DFT results

When unstrained Nb3Ir (Pm-3n) is measured, the volume is 16.89 Å³/atom (diffraction).
Q: What does PET-OMAD-S (machine-learned potential) give for A15 Nb3Ir (uniaxial strain ∥ [111]: +1%)?
A: The volume is 16.8 Å³ per atom.

Q: What does PET-OMat-S (machine-learned potential) give for orthorhombic ordered Ta0.75Nb0.25N in Imm2, no. 44?
A: The volume is 11.0 Å³ per atom.

As measured, C2H6Zn (P21/c) at ambient pressure has a volume of 10.61 Å³/atom (150 K, diffraction).
Task: estimate the PET-OMat-S+D3(BJ) (machine-learned potential) result for C2H6Zn in P21/c (at 2 GPa).
Answer: volume 8.2 Å³ per atom

Q: What does PET-OMat-S (machine-learned potential) give for Zr2BC in Cmcm?
A: The volume is 13.5 Å³ per atom.